{"formula": "HfZrS4", "sg": "P-3m1", "xc": "r2SCAN+D3(BJ)", "theoretical energy gap [eV]": 1.22}
{"formula": "ZnS (zinc sulphide)", "case": "(10-10) surface slab, with a thickness of about 10 Å", "xc": "HSE06@PBE", "theoretical energy gap [eV]": 3.35}
{"formula": "InGaN2", "sg": "P3m1", "case": "(11-20) surface, 10.1 Å film", "lab value": "In0.5Ga0.5N (alloy, wurtzite, P63mc): band gap = 1.75 eV (film, 295 K, optical absorption)", "xc": "HSE06@PBE", "theoretical energy gap [eV]": 1.64}
{"formula": "Co2W2CSe (1 0 0) surface", "sg": "Pmn2_1", "case": "5.7-Å-thick slab", "xc": "PBEsol", "theoretical energy gap [eV]": 0.00}
{"formula": "AlGaNP (0 1 0) surface", "sg": "Cm", "case": "5.2-Å-thick slab", "xc": "HSE06@PBE", "theoretical energy gap [eV]": 2.02}
{"formula": "NbZr2VO8", "sg": "I-4", "xc": "rev-vdW-DF2", "remark": "doubtful: the gap is so narrow that the bands may be crossed or inverted", "theoretical energy gap [eV]": 0.10}
{"formula": "rhombohedral boron nitride", "lab value": "optical gap = 5.95 eV (3-layer polytype, 8 K, micro-photoluminescence)", "xc": "LDA", "theoretical energy gap [eV]": 3.91}
{"formula": "ZnSiO3 (zinc metasilicate)", "sg": "C2/m", "case": "(0 0 1) surface, 22.1-Å-thick slab", "xc": "PBEsol", "theoretical energy gap [eV]": 2.69}